Computed values

When Mo2S3Se (alloy, P63/mmc) is measured, the optical gap is 1.79 eV (1 layer, photoluminescence). Iron substituting for molybdenum (FeMo) (next to 2 S and 4 Se) in Mo2S3Se in Imm2 (on 1 of 8 sublattice sites) was studied in PBEsol, where its theoretical maximum gap around the Fermi energy equals 0.364 eV and its theoretical E_LUMO − E_HOMO equals 0.000 eV.
Experimentally, undoped Si (cubic, Fd-3m) has a band gap of 1.12 eV (298 K). C substituting for Si in Si in R-3m (under +1% of biaxial strain in the (111) plane, 1 in 32) was studied in HSE06@PBE, where its theoretical maximum gap around the Fermi energy equals 0.919 eV and its theoretical E_LUMO − E_HOMO equals 0.919 eV.
A neutral oxygen monovacancy (VO) (next to 1 Ti and 2 Zr) in HfZr2TiO8 in Cmmm (cell size N_atoms = 24) was studied in PBE0, where its theoretical maximum gap around the Fermi energy equals 3.403 eV and its theoretical E_LUMO − E_HOMO equals 1.160 eV.
Within HSE06@PBE, thortveitite-type In2Si2O7 is found to have a theoretical maximum gap around the Fermi energy of 4.696 eV and a theoretical E_LUMO − E_HOMO of 4.696 eV.
In the lab, MgZn3O4 (alloy, P63mc) shows a band gap of 3.83 eV (film, optical absorption). Within HSE06@PBE, a neutral native zinc interstitial (Zn_i) in MgZn3O4 in P3m1 (cell size N_atoms = 32) is found to have a theoretical maximum gap around the Fermi energy of 1.668 eV and a theoretical E_LUMO − E_HOMO of 1.002 eV.
A neutral Sc vacancy in ScGaN2 in R-3m (28-atom cell) was studied in PBE, where its theoretical maximum gap around the Fermi energy equals 1.864 eV and its theoretical E_LUMO − E_HOMO equals 0.000 eV.
As measured, undoped MgGeP2 (sphalerite, F-43m) has a band gap of 2.0 eV. Within LDA, antimony substituting for germanium (SbGe) in MgGeP2 in I-42d (on 1 of 8 sublattice sites) is found to have a theoretical maximum gap around the Fermi energy of 1.029 eV and a theoretical E_LUMO − E_HOMO of 0.000 eV.
BiSb5Te9 in P1 was studied in HSE06, where its theoretical maximum gap around the Fermi energy equals 0.565 eV and its theoretical E_LUMO − E_HOMO equals 0.565 eV.
Within PBEsol+D3, a neutral magnesium monovacancy (VMg) (site 1 of 2) in Mg3ZnO4 in Cmmm (cell size N_atoms = 32) is found to have a theoretical maximum gap around the Fermi energy of 3.096 eV and a theoretical E_LUMO − E_HOMO of 0.000 eV.
In experiments on Tl2As2SnS6 (P-3), the band gap is 1.68 eV (powder, diffuse reflectance). Within PBE, erniggliite (Tl2As2SnS6) is found to have a theoretical maximum gap around the Fermi energy of 0.979 eV and a theoretical E_LUMO − E_HOMO of 0.979 eV.
ilmenite-type MgMnO3 was studied in LAK, where its theoretical maximum gap around the Fermi energy equals 2.913 eV and its theoretical E_LUMO − E_HOMO equals 2.913 eV.
Experiment gives undoped K2SiF6 (Fm-3m) an optical gap of 9.6 eV (powder, 7.3 K, exciton peak in synchrotron VUV luminescence excitation spectrum). Within PBE, a neutral potassium monovacancy (VK) in hieratite (K2SiF6) (cell size N_atoms = 36) is found to have a theoretical maximum gap around the Fermi energy of 7.345 eV and a theoretical E_LUMO − E_HOMO of 0.000 eV.